Simulation summary

## RhBa2O4 (I4/mmm, no. 139)
r2SCAN results
cell volume per atom: 15 Å³ per atom

## CdMgSi2P4 (I-4, no. 82)
r2SCAN results
cell volume per atom: 21 Å³ per atom

## RhOs3 (P-6m2, no. 187)
r2SCAN results
cell volume per atom: 14 Å³ per atom

## AlRuCoTi (F-43m, no. 216)
r2SCAN results
cell volume per atom: 13 Å³ per atom

## AlSiTe3 (P-31m, no. 162)
r2SCAN+rVV10 results
cell volume per atom: 29 Å³ per atom

## Mo3Gd2O12 (C2/c, no. 15)
r2SCAN+U results
cell volume per atom: 14 Å³ per atom
experiment: volume = 13.74 Å³/atom (300 K, diffraction)

## SnSb2Te3 (P3m1)
r2SCAN+rVV10 results
cell volume per atom: 32 Å³ per atom

## GaAg2BSe4 (I-4, no. 82)
r2SCAN results
cell volume per atom: 22 Å³ per atom

## TlCsSe2 (I4/mcm, no. 140)
r2SCAN results
cell volume per atom: 35 Å³ per atom

## In4Co2Zr4Sb (P2/m, no. 10)
r2SCAN results
cell volume per atom: 20 Å³ per atom

## Pd6FeMn (P4/mmm, no. 123)
r2SCAN results
cell volume per atom: 15 Å³ per atom

## C15 Al2Sc
r2SCAN results
cell volume per atom: 18 Å³ per atom

## ZnSr2N2 (I4/mmm, no. 139)
r2SCAN+rVV10 results
cell volume per atom: 19 Å³ per atom
experiment: volume = 19.24 Å³/atom (diffraction)

## WC-type VN
PBEsol results
cell volume per atom: 8 Å³ per atom
experiment: VN (Fm-3m): volume = 8.79 Å³/atom (diffraction)

## Ba(H2Se)(SeH)2 (Pmc21)
r2SCAN+rVV10 results
cell volume per atom: 20 Å³ per atom

## Ga2Ni3Mg (P6_3/mmc, no. 194)
r2SCAN results
cell volume per atom: 13 Å³ per atom

## YGd3O6 (Ia-3, no. 206)
HSE06 results
cell volume per atom: 16 Å³ per atom

## Y2FeAl3 (R-3m)
r2SCAN results
cell volume per atom: 19 Å³ per atom

## Zn3PdSc4 (P4/mmm, no. 123)
revTPSS results
cell volume per atom: 18 Å³ per atom

## CoMnB3 (Cmcm, no. 63)
r2SCAN results
cell volume per atom: 8 Å³ per atom

## Ti4BN2 (Cmcm)
r2SCAN results
cell volume per atom: 11 Å³ per atom

## Y2S3 (Pnma)
r2SCAN results
cell volume per atom: 22 Å³ per atom
experiment: Y2S3 (P21/m): volume = 23.57 Å³/atom (293 K, diffraction)

## Li5InCl8 (Cmmm)
r2SCAN results
cell volume per atom: 20 Å³ per atom

## FeWO4 (P-1)
HSE06 results
cell volume per atom: 11 Å³ per atom
experiment: FeWO4 (P2/c): volume = 11.25 Å³/atom (diffraction)